Ni-Cu-Al compound NiCu$_3$Al$_4$ (P4/mmm, No. 123)
functional: SCAN
remark: doubtful: it includes the strain energy of another functional's geometry
formation energy per atom: -0.4 eV atom⁻¹

Ti-Ni-Al compound Ti$_3$Ni$_3$Al$_2$ (Pm, No. 6), +2% uniaxial strain parallel to [001]
functional: r²SCAN
N(E) within ~0.2 eV of E$_F$: 0.816 states/eV per atom

Bi1 Ge1 Sb1 Te4 (I$\bar{4}$m2, No. 119)
functional: SevenNet-0 (machine-learned potential)
formation energy per atom: -0.1 eV atom⁻¹

ordered MoSe$_{1.75}$S$_{0.25}$ (Cm, No. 8)
functional: GFN1-xTB (tight binding)
remark: doubtful: it relaxed to a cell whose proportions differ from the given one's by over 8%
mean atomic volume: 20 A^3/atom

Ge3 Sc2 Te6 (R3m, No. 160), (0001) biaxial strain, ε = -1%
functional: rVV10
N(E) within ~0.4 eV of E$_F$: 0.240 states/eV per atom

2H-MoSe2 (P63/mmc), at 1 GPa
functional: GFN1-xTB (tight binding)
remark: doubtful: it relaxed to a cell whose proportions differ from the given one's by over 8%
C33: 88.51 GPa
C44: 7.66 GPa
expt.: MoSe2 (P63/mmc) at ambient pressure: C33 54.9 GPa (femtosecond pump-probe), C44 18.8 GPa (single crystal, micro-Brillouin light scattering)

tin zinc telluride SnZnTe$_2$, freestanding sheet, in-plane strain: -1.5%, biaxial
functional: HSE06@PBE
remark: doubtful
electron affinity: 4.4 eV

zirconium platinum nickel germanide ZrPt$_2$NiGe$_4$ (Pm, No. 6)
functional: SevenNet-l3i5 (machine-learned potential)
formation energy per atom: -0.5 eV atom⁻¹

Au1 F1 Lu1 P1 (R3m, No. 160)
functional: PBE
N(E) within ~0.2 eV of E$_F$: 0.289 states/eV per atom
Fermi-surface average of v$_F$: 3.285 10⁵ m/s

1:2 ordered perovskite Ba$_3$MgNb$_2$O$_9$, -1.2% uniaxial strain parallel to [0001]
functional: r²SCAN
average electron effective mass: 0.79 m₀

zinc blende InN, (001) biaxial strain, ε = -2.4%
functional: PBEsol
energy difference ΔE with respect to the unstrained lattice: 8.235 meV atom⁻¹
mean in-plane normal stress in the tension-positive convention: -3.502 GPa

TiCoGe2Si2 (R3m)
functional: PBE
N(E) within ~0.2 eV of E$_F$: 0.377 states/eV per atom